DFT results

| crystal | symmetry | case | method | remark | result | measured |
|---|---|---|---|---|---|---|
| Pt4Ni3Ga intermetallic | I4/mmm | (100) facet, slab thickness = 5.8 Å | HSE06 hybrid DFT | doubtful: the cells may be in different spin or electronic states, so their differences needn't come from the stated change | near-Fermi-level density of states (DOS, window half-width ≈ 0.2 eV) 0.309 states/eV per atom; degree of spin polarisation around E_F -27.00 %; largest atomic spin magnetic moment 1.459 μ_B | - |
| InAlCl6 | - | sheet | DFT (PBEsol) | - | calculated largest gap near E_F 3.938 eV; calculated gap between the highest occupied and lowest unoccupied levels 3.938 eV | - |
| NaC | Immm | (010) surface, 8.1 Å film | DFT (PBEsol) | - | E_surf 0.55 J m-2 | - |
| Sc6Sn2Si (scandium tin silicide) | P-62m | - | DFT (PBEsol) | - | heat of formation -0.65 eV atom⁻¹ | - |
| FeBi2SnO6 (iron bismuth tin oxide) | P2_1/c | (010) facet, slab thickness = 9.0 Å | HSE12s | - | conduction band minimum below the vacuum level 2.96 eV | - |
| SrMg5Te6 (strontium magnesium telluride) | C2/m | - | evGW0@r2SCAN | - | calculated band gap 2.01 eV | - |
| Ga2GeSe | I-42d | - | PET-OMAD-S (machine-learned potential) | - | elastic tensor component C44 35.58 GPa; VRH Poisson's ratio 0.283; longitudinal wave velocity of the polycrystalline aggregate 4.221 km s⁻¹; transverse elastic wave velocity in the polycrystal 2.322 km s⁻¹; Θ_D (elastic) 268.8 K | - |
| CaPtSn intermetallic | P-62m | (10-10) facet, slab thickness = 6.4 Å | r2SCAN+SOC | - | calculated band gap 0.00 eV | - |
| InAl3N4 (indium aluminum nitride) | Amm2 | - | r2SCAN meta-GGA | - | unit-cell parameter a 3.193 Å; unit-cell edge length b 6.421 Å; c 9.076 Å | - |
| Ba2Sn3O8 (barium tin oxide) | C2/m | - | optPBE-vdW | doubtful: it includes the strain energy of another functional's geometry | heat of formation -2.25 eV atom⁻¹ | - |
| Ba4BiTeO | P2_1/m | - | r2SCAN meta-GGA | - | unit-cell parameter a 7.379 Å; unit-cell edge length b 7.313 Å; c 10.30 Å | - |
| H4MnSOCl2 | C2 | - | rev-vdW-DF2 | - | heat of formation -0.76 eV atom⁻¹ | - |
| Ba3As2P | P-62m | P(As)⁰, vs. pure elements, 36 atoms/cell | r2SCAN+D4 | - | formation enthalpy 0.18 eV | - |
| Mg3Pb5S7Se | Cm | Cl(S) (site 7 of 7), 1 of 21 replaced | r2SCAN+rVV10 | doubtful | cell spin magnetic moment 0.000 μ_B; largest atomic spin magnetic moment 0.000 μ_B | - |
| Rh3Ga2Al2 | R-3m | - | WC | doubtful: it includes the strain energy of another functional's geometry | heat of formation -0.78 eV atom⁻¹ | - |
| CuAu2Te4 (copper gold telluride) | C2/m | - | BEEF-vdW | - | near-Fermi-level density of states (DOS, window half-width ≈ 0.4 eV) 0.505 states/eV per atom | - |
| Ca2ZrO4 (calcium zirconium oxide) | Pbam | (010) facet, slab thickness = 19.6 Å | DFT-LDA | doubtful: it includes the strain energy of another functional's geometry | E_surf 1.25 J m-2 | - |
| CsCuZrSe3 | Cmcm | - | r2SCAN meta-GGA | - | unit-cell parameter a 3.929 Å; unit-cell edge length b 16.11 Å; c 10.26 Å | a = 3.903 Å (153 K, on the paper's own axes) |
| TaSiC2 | P-4m2 | - | LAK | - | near-Fermi-level density of states (DOS, window half-width ≈ 0.4 eV) 0.235 states/eV per atom | - |
| Ti2VMoC4 (titanium vanadium molybdenum carbide) | R3m | - | DFT (PBEsol) | - | compression modulus 305 GPa | - |
| KNaMoO2F4 | P4/nmm | (100) facet, slab thickness = 9.0 Å | HISS | doubtful: it includes the strain energy of another functional's geometry | E_surf 0.20 J m-2 | - |
| Ba2Al3GaSe8 | Pm | - | DFT (PBEsol) | - | average volume per atom 28.2 Å³ per atom | - |
| ScFeAl5 intermetallic | P4/mmm | Mo(Fe), 1 of 4 replaced | r2SCAN meta-GGA | - | unit-cell parameter a 4.172 Å; c 6.645 Å; avg. dopant–NN distance (8 neighbors) 2.534 Å; relative change in mean atomic volume 2.918 % | - |
| calcium orthovanadate | C2/m | Ge(V), 1 of 8 replaced | DFT (PBEsol) | - | cell spin magnetic moment 0.999 μ_B; largest atomic spin magnetic moment 0.326 μ_B | - |